With CHGNet 0.3.0 (machine-learned potential), we obtain for TlNiInF6 (P312) (keeping the TlNiGaF6 lattice) a C44 of 6.04 GPa, a Poisson's ratio νH in the Hill approximation of 0.407, a longitudinal wave velocity of the polycrystalline aggregate of 2.812 km/s, a transverse acoustic velocity vT in polycrystalline form of 1.115 km/s and a Debye temperature (elastic) of 147.3 K.
With SevenNet-l3i5 (machine-learned potential), we obtain for TiNiAl3 (P3m1) a C44 of 48.27 GPa, a Poisson's ratio νH in the Hill approximation of 0.358, a longitudinal wave velocity of the polycrystalline aggregate of 5.898 km/s, a transverse acoustic velocity vT in polycrystalline form of 2.770 km/s and a Debye temperature (elastic) of 368.5 K.
Calculations on Ta2Ni2Au (P4/mbm) with SevenNet-l3i5 (machine-learned potential) yield a C44 of 65.24 GPa, a Poisson's ratio νH in the Hill approximation of 0.371, a longitudinal wave velocity of the polycrystalline aggregate of 4.396 km/s, a transverse acoustic velocity vT in polycrystalline form of 1.993 km/s and a Debye temperature (elastic) of 271.3 K.
Calculations on Sr6CSCl6 (P4/mmm) with DFT-r2SCAN yield a C44 of 15.10 GPa, a Poisson's ratio νH in the Hill approximation of 0.248, a longitudinal wave velocity of the polycrystalline aggregate of 4.617 km/s, a transverse acoustic velocity vT in polycrystalline form of 2.674 km/s and a Debye temperature (elastic) of 286.5 K.
Calculations on In2Ga2PSb3 (P3m1) (keeping the In2Ga2AsSb3 lattice) with PET-OMat-S (machine-learned potential) yield a C44 of 18.52 GPa, a Poisson's ratio νH in the Hill approximation of 0.276, a longitudinal wave velocity of the polycrystalline aggregate of 3.550 km/s, a transverse acoustic velocity vT in polycrystalline form of 1.974 km/s and a Debye temperature (elastic) of 206.7 K.
With SevenNet-l3i5+D3(BJ) (machine-learned potential), we obtain for Na2H4InO4I (P4/nmm) a C44 of 21.02 GPa, a Poisson's ratio νH in the Hill approximation of 0.330, a longitudinal wave velocity of the polycrystalline aggregate of 3.786 km/s, a transverse acoustic velocity vT in polycrystalline form of 1.907 km/s and a Debye temperature (elastic) of 262.9 K.
With SevenNet-l3i5 (machine-learned potential), we obtain for HfPdCu (I4mm) a C44 of 43.85 GPa and a Poisson's ratio νH in the Hill approximation of 0.387.
Calculations on PbGe2SSe2 (P3m1) with PET-MAD-S 1.6 (machine-learned potential) yield a C44 of 30.42 GPa, a Poisson's ratio νH in the Hill approximation of 0.251, a longitudinal wave velocity of the polycrystalline aggregate of 3.238 km/s, a transverse acoustic velocity vT in polycrystalline form of 1.866 km/s and a Debye temperature (elastic) of 212.1 K.
Calculations on SrCoSb (P63/mmc) with DFT-PBEsol yield a C44 of 29.05 GPa, a Poisson's ratio νH in the Hill approximation of 0.314, a longitudinal wave velocity of the polycrystalline aggregate of 4.053 km/s, a transverse acoustic velocity vT in polycrystalline form of 2.109 km/s and a Debye temperature (elastic) of 242.6 K.
Calculations on Ni2AuCuN (P4/mmm) with PET-OMat-S (machine-learned potential) yield a C44 of 52.25 GPa, a largest normal-mode wavenumber at the simulation cell's Brillouin-zone center of 539.8 cm^-1, a Poisson's ratio νH in the Hill approximation of 0.347, a longitudinal wave velocity of the polycrystalline aggregate of 4.870 km/s, a transverse acoustic velocity vT in polycrystalline form of 2.357 km/s and a Debye temperature (elastic) of 349.5 K.
Calculations on Fe7Co (I4/mmm) with DFT-PBEsol yield a C44 of 122.2 GPa, a Poisson's ratio νH in the Hill approximation of 0.290, a longitudinal wave velocity of the polycrystalline aggregate of 6.300 km/s, a transverse acoustic velocity vT in polycrystalline form of 3.425 km/s and a Debye temperature (elastic) of 512.5 K.
With MACE-MPA-0 (machine-learned potential), we obtain for Fe5RhCu2 (I4/mmm) a C44 of 99.06 GPa, a Poisson's ratio νH in the Hill approximation of 0.366, a longitudinal wave velocity of the polycrystalline aggregate of 5.176 km/s, a transverse acoustic velocity vT in polycrystalline form of 2.382 km/s and a Debye temperature (elastic) of 344.9 K.
Calculations on Y2Pt5Si2 (P4/mmm) with DFT-HSE06 yield a C44 of 94.21 GPa, a Poisson's ratio νH in the Hill approximation of 0.330, a longitudinal wave velocity of the polycrystalline aggregate of 4.386 km/s, a transverse acoustic velocity vT in polycrystalline form of 2.208 km/s and a Debye temperature (elastic) of 286.5 K.
Calculations on Y4ZrN5 (I4/m) with PET-MAD-S 1.6 (machine-learned potential) yield a C44 of 129.3 GPa, a Poisson's ratio νH in the Hill approximation of 0.180, a longitudinal wave velocity of the polycrystalline aggregate of 7.450 km/s, a transverse acoustic velocity vT in polycrystalline form of 4.653 km/s and a Debye temperature (elastic) of 630.9 K.
Calculations on Sc5Ag4Li (P4/mmm) with MACE-MPA-0 (machine-learned potential) yield a C44 of 39.56 GPa, a Poisson's ratio νH in the Hill approximation of 0.281, a longitudinal wave velocity of the polycrystalline aggregate of 4.280 km/s, a transverse acoustic velocity vT in polycrystalline form of 2.361 km/s and a Debye temperature (elastic) of 286.3 K.
With DFT-PBEsol, we obtain for Y2Si2O7 (Fd-3m) a C44 of 137.7 GPa, a Poisson's ratio νH in the Hill approximation of 0.252, a longitudinal wave velocity of the polycrystalline aggregate of 9.021 km/s, a transverse acoustic velocity vT in polycrystalline form of 5.198 km/s and a Debye temperature (elastic) of 795.9 K. In experiments on Y2Si2O7 (C2/m), the Poisson's ratio is 0.32.